Al2BaSe2S2 (#66) by r²SCAN+rVV10 => volume 27 Å³ per atom
OsBa2O5 (#62) by r2SCAN => volume 15 Å³ per atom
OsPbF7 (#2) by r²SCAN+rVV10 => volume 13 Å³ per atom
SnGa2Ba5 (#140) by r2SCAN => volume 41 Å³ per atom
Tc4Si7 (P-4c2) by r2SCAN => volume 14 Å³ per atom
C3H10NI (#11) by r²SCAN+rVV10 => volume 10 Å³ per atom [measured: volume 10.52 Å³/atom (93 K, diffraction)]
YbKRb2F6 (#14) by r2SCAN => volume 19 Å³ per atom
Zn4PdHf5 (#123) by r2SCAN => volume 18 Å³ per atom
Pu2CdCuO8 (#65) by r2SCAN => volume 13 Å³ per atom
PuBi2Cs3S6 (#12) by r²SCAN+rVV10 => volume 30 Å³ per atom
Ag2MgF4 (Cmmm) by r2SCAN => volume 13 Å³ per atom
Ba8Sr6Ir (R-3) by r2SCAN => volume 59 Å³ per atom
Zn4AsPI2 (#82) by r²SCAN+rVV10 => volume 26 Å³ per atom
SnGeO3 (#148) by r2SCAN => volume 17 Å³ per atom
YZnGa (Imm2) by r2SCAN => volume 20 Å³ per atom
AuNi3Zr8 (#21) by r2SCAN => volume 19 Å³ per atom
Pu2BaRb3O9 (#8) by r²SCAN+U => volume 18 Å³ per atom
NO6Cl (#15) by r²SCAN+rVV10 => volume 13 Å³ per atom
Ag5SbS4 (#71) by r2SCAN => volume 21 Å³ per atom [measured: Ag5SbS4 (Cmc21): volume 21.06 Å³/atom (diffraction)]
Sr3Ag6Sb5 (Pmmn) by r²SCAN+rVV10 => volume 25 Å³ per atom
PuSc3S6 (#11) by r2SCAN => volume 21 Å³ per atom
CrV2O4 (I41/a) by r²SCAN+U => volume 11 Å³ per atom
Sr8As5H (#82) by r²SCAN+rVV10 => volume 29 Å³ per atom
Pd9Cr2Sc (#123) by r2SCAN => volume 15 Å³ per atom